La$_6$O$_6$PSb (space group Cm) was studied in PBEsol, where its formation energy from the elements equals -2.9 eV per atom. AlCo$_4$Ni$_3$ (space group P4/mmm) was studied in rev-vdW-DF2+SOC, where its net magnetic moment μ equals 0.9 μB/atom. Cs3Hg3P2 (space group R-3m) was studied in HSE06 (remark: doubtful: it includes the strain energy of another functional's geometry), where its formation energy from the elements equals 0.0 eV per atom. Within HSE06, In4Ga3P6Sb (space group R3m) is found to have an electron effective mass m* of 0.09 mₑ. Within GFN1-xTB (tight binding), Ga3AlPAs3 (space group P3m1) (-1% biaxial strain in the (10-10) plane) is found to have an atomic volume of 23 Å^3/atom. Al3P2Sb (space group Immm) was studied in PBEsol, where its electronic density of states near the Fermi level (within about 0.2 eV) equals 0.256 states/eV per atom. HfO$_4$Ti (space group I$\bar{4}$m2) was studied in HSE06, where its calculated minimum direct band gap equals 4.104 eV. Measurements on Bi4Se3 (R-3m) find a volume of 30.08 Å³/atom (diffraction). Within PET-OMat-S+D3(BJ) (machine-learned potential), laitakarite (Bi4Se3) (space group R-3m) is found to have an atomic volume of 30 Å^3/atom. Sr2Sc2O5 (space group P4/mmm) was studied in SevenNet-0 (machine-learned potential), where its elastic tensor component C$_{11}$ equals 153.1 GPa, its elastic tensor component C$_{12}$ equals 168.0 GPa, its elastic tensor component C$_{13}$ equals 59.63 GPa, its elastic tensor component C$_{33}$ equals 143.1 GPa and its elastic tensor component C$_{44}$ equals 43.23 GPa. Within HISS, Ba2Au6MgTl5 (space group Pm) is found to have an electronic density of states near the Fermi level (within about 0.4 eV) of 0.355 states/eV per atom. Within SCAN+rVV10, Al$_2$Mg$_2$Se$_5$ (space group P$\bar{3}$m1) (at 1 GPa) is found to have a harmonic average of the effective mass of holes over crystal directions of 0.674 mₑ. Within PBEsol, α-Zn3P2 (space group P42/nmc) (+2.4% uniaxial strain along [001], other dimensions held) (remark: doubtful: the gap is so narrow that the bands may be inverted) is found to have a harmonic average of the effective mass of holes over crystal directions of 0.193 mₑ. CuMoRuW (space group Pmm2) was studied in LDA, where its electronic density of states near the Fermi level (within about 0.2 eV) equals 0.752 states/eV per atom and its mean magnitude of the group velocity on the Fermi surface equals 3.946 10⁵ m/s. Within HSE06+D3(BJ), C$_{11}$H$_{12}$FIN$_4$O$_3$ (space group P1) (at 2 GPa) (remark: doubtful) is found to have a harmonic average of the effective mass of holes over crystal directions of 1.917 mₑ. AgO$_8$S$_2$Y (space group C2/m) was studied in mTASK, where its electron effective mass m* equals 0.91 mₑ. CaIn$_6$Ni$_2$Pd$_2$ (space group Amm2) was studied in PET-OMat-S (machine-learned potential), where its lowest zone-center optical phonon frequency (negative if imaginary) equals 60.98 cm⁻¹.